When Pd8Mo (#139) (-1.5% biaxial strain in the (001) plane) is calculated with r2SCAN (remark: doubtful: the average over energy may be far from the value at the Fermi level itself, and can even change the other way), the density of states within about 0.2 eV of the Fermi energy is 0.769 states/eV per atom.
We ran r2SCAN on Co2ZrY (#123) and found that its density of states within about 0.2 eV of the Fermi energy is 0.452 states/eV per atom, its ⟨v_F⟩ is 5.253 10⁵ m/s, its spin polarization near the Fermi level is 44.58 %, its maximum atom-resolved spin moment is 1.342 μ_B, its G_Hill is 62.10 GPa and its Young's modulus E in the Hill approximation is 155.3 GPa.
We ran HSE06 on Ga3Pd2Gd (#191) (on the lattice of GdPd2Al3) and found that its density of states within about 0.2 eV of the Fermi energy is 0.337 states/eV per atom, its spin polarization near the Fermi level is -4.50 % and its maximum atom-resolved spin moment is 7.133 μ_B.
When Ga5ZnRu4 (#123) is calculated with HSE06, the density of states within about 0.2 eV of the Fermi energy is 0.261 states/eV per atom, the elastic stiffness c11 is 310.5 GPa, the elastic stiffness c12 is 132.9 GPa, the elastic stiffness c13 is 117.3 GPa and the elastic stiffness c33 is 305.6 GPa.
We ran BEEF-vdW on W7Nb (#123) and found that its density of states within about 0.2 eV of the Fermi energy is 0.375 states/eV per atom.
When GaNi6Ca2C (#166) is calculated with N12, the density of states within about 0.2 eV of the Fermi energy is 0.363 states/eV per atom.
When La2TiN2Te2 (I4/mmm) is calculated with WC, the density of states within about 0.2 eV of the Fermi energy is 0.048 states/eV per atom.
We ran PBEsol on CoRh2Si (#139) and found that its density of states within about 0.2 eV of the Fermi energy is 0.975 states/eV per atom, its ⟨v_F⟩ is 2.684 10⁵ m/s, its spin polarization near the Fermi level is -37.02 %, its maximum atom-resolved spin moment is 1.578 μ_B, its magneto-crystalline anisotropy energy per atom (positive values indicate an easy axis) is -0.174 meV per atom and its magnetocrystalline anisotropy energy density (positive for an easy axis) is -2.272 MJ/m³.
When CrMo2N (#194) is calculated with PBEsol, the density of states within about 0.2 eV of the Fermi energy is 1.067 states/eV per atom, the spin polarization near the Fermi level is -12.35 % and the maximum atom-resolved spin moment is 1.002 μ_B.
We ran r2SCAN on HfMoN2 (P-6m2) (-2.25% biaxial strain in the (10-10) plane, other dimensions held) and found that its density of states within about 0.2 eV of the Fermi energy is 0.340 states/eV per atom, its elastic strain energy is 25.52 meV per atom and its direction-averaged in-plane stress σ_ip (positive for tension) is -17.02 GPa.
When IrPd2Ge4 (P-1) (-2% uniaxial strain along [001]) is calculated with LDA, the density of states within about 0.2 eV of the Fermi energy is 0.330 states/eV per atom.
When NbMg2O3 (#164) (on the lattice of Mg2VO3) is calculated with PBEsol, the density of states within about 0.2 eV of the Fermi energy is 0.155 states/eV per atom.
We ran PBEsol on Ni6PtCo (#187) and found that its density of states within about 0.2 eV of the Fermi energy is 1.636 states/eV per atom, its spin polarization near the Fermi level is -77.41 %, its G_Hill is 86.19 GPa, its Young's modulus E in the Hill approximation is 230.5 GPa, its elastic stiffness c11 is 378.8 GPa and its elastic stiffness c12 is 181.0 GPa.
When Al4Au3Co (#164) (on the lattice of CoAu3Sn4) is calculated with HSE12s+SOC (remark: doubtful: the run may have ended in a false, metastable or unconverged electronic or spin state), the density of states within about 0.2 eV of the Fermi energy is 0.429 states/eV per atom.
In experiments on GaMn3 (I4/mmm), the ordered moment is 3 μB (powder, for Mn, neutron diffraction). We ran AM05+SOC on GaMn3 (#221) and found that its density of states within about 0.2 eV of the Fermi energy is 1.168 states/eV per atom, its maximum atom-resolved spin moment is 2.902 μ_B and its maximum absolute local orbital moment is 0.009 μ_B.
In experiments on MnS (α, Fm-3m), the ordered moment is 5 μB (for Mn, low temperature, neutron diffraction). We ran PBEsol+SOC on MnS (#194) (remark: not the ground state) and found that its density of states within about 0.2 eV of the Fermi energy is 0.607 states/eV per atom, its maximum atom-resolved spin moment is 1.976 μ_B, its maximum absolute local orbital moment is 0.001 μ_B and its ⟨v_F⟩ is 2.858 10⁵ m/s.
We ran r2SCAN on Al2CrNb3C2 (#156) and found that its density of states within about 0.2 eV of the Fermi energy is 0.393 states/eV per atom, its G_Hill is 120.9 GPa, its Young's modulus E in the Hill approximation is 298.0 GPa, its elastic stiffness c11 is 331.9 GPa, its elastic stiffness c12 is 103.4 GPa and its elastic stiffness c13 is 124.0 GPa.
When PtIrBaO6 (#149) (+1% biaxial strain in the (0001) plane, other dimensions held) is calculated with OFR2, the density of states within about 0.2 eV of the Fermi energy is 0.400 states/eV per atom, the spin polarization near the Fermi level is -5.54 %, the maximum atom-resolved spin moment is 1.137 μ_B, the elastic strain energy is 2.428 meV per atom and the direction-averaged in-plane stress σ_ip (positive for tension) is 2.757 GPa.
We ran r2SCAN on AgMg2O6Br (#146) (on the lattice of Mg2AgO6I) (remark: doubtful: the cell's symmetry or starting geometry may have kept it from a lower structure) and found that its density of states within about 0.2 eV of the Fermi energy is 0.903 states/eV per atom.
When SnCd2SSe2 (#164) is calculated with PBEsol, the density of states within about 0.2 eV of the Fermi energy is 0.116 states/eV per atom.
We ran rev-vdW-DF2 on ZrNb2SeTe5 (#156) (+2.4% biaxial strain in the (0001) plane, other dimensions held) and found that its density of states within about 0.2 eV of the Fermi energy is 0.691 states/eV per atom and its direction-averaged in-plane stress σ_ip (positive for tension) is 2.558 GPa.
We ran LDA (VWN) on AuTa4C2As (#187) and found that its density of states within about 0.2 eV of the Fermi energy is 0.366 states/eV per atom.
We ran r2SCAN on Mo5Ta2 (#166) (+2% biaxial strain in the (10-10) plane) and found that its density of states within about 0.2 eV of the Fermi energy is 0.440 states/eV per atom, its elastic strain energy is 15.20 meV per atom and its direction-averaged in-plane stress σ_ip (positive for tension) is 7.630 GPa.
We ran SG4 on GaTlCa2N2 (#99) (remark: doubtful: the k-mesh, or the interpolation on it, may be too coarse) and found that its density of states within about 0.2 eV of the Fermi energy is 0.133 states/eV per atom.
We ran SCAN on W2TiSiC4 (P3m1) and found that its density of states within about 0.2 eV of the Fermi energy is 0.452 states/eV per atom.
We ran PBEsol on NbTa3Zr2N2 (#99) and found that its density of states within about 0.2 eV of the Fermi energy is 0.619 states/eV per atom.
When NiAg7 (#12) is calculated with PBEsol, the density of states within about 0.2 eV of the Fermi energy is 0.404 states/eV per atom, the G_Hill is 35.88 GPa, the Young's modulus E in the Hill approximation is 98.40 GPa, the Hill-averaged Poisson ratio is 0.371, the polycrystalline longitudinal elastic wave velocity v_l is 4.057 km/s and the v_t (polycrystal) is 1.835 km/s.
We ran MGGAC on Au3SO4F (P-43m) and found that its density of states within about 0.2 eV of the Fermi energy is 0.296 states/eV per atom.
When Hf3B2N (#164) (+2.4% uniaxial strain along [0001], other dimensions held) is calculated with r2SCAN+SOC, the density of states within about 0.2 eV of the Fermi energy is 0.312 states/eV per atom.
We ran LDA on TaCu5Al4 (P4/mmm) and found that its density of states within about 0.2 eV of the Fermi energy is 0.236 states/eV per atom.
When CoRuMo (#38) (+1% biaxial strain in the (001) plane) is calculated with r2SCAN, the density of states within about 0.2 eV of the Fermi energy is 0.975 states/eV per atom, the elastic strain energy is 4.236 meV per atom and the direction-averaged in-plane stress σ_ip (positive for tension) is 5.078 GPa.
We ran AM05 on PtTe5 (#65) and found that its density of states within about 0.2 eV of the Fermi energy is 0.328 states/eV per atom.